Computed values

crystal	space group	method	result	measured
Fe2O4V	Imma	r²SCAN+U+rVV10	largest atom-resolved magnetic moment 3.70 μB; μ_0M_s 0.16 T; energy change from FM to the most stable non-FM ordering -147 meV per magnetic atom	Fe2O4V (spinel, Fd-3m): saturation moment per atom 0.103 μB (4.2 K)
cubic Laves phase Ru2Th	-	DFT-LDA	V/N 17.7 Å³ per atom	volume 18.67 Å³/atom (diffraction)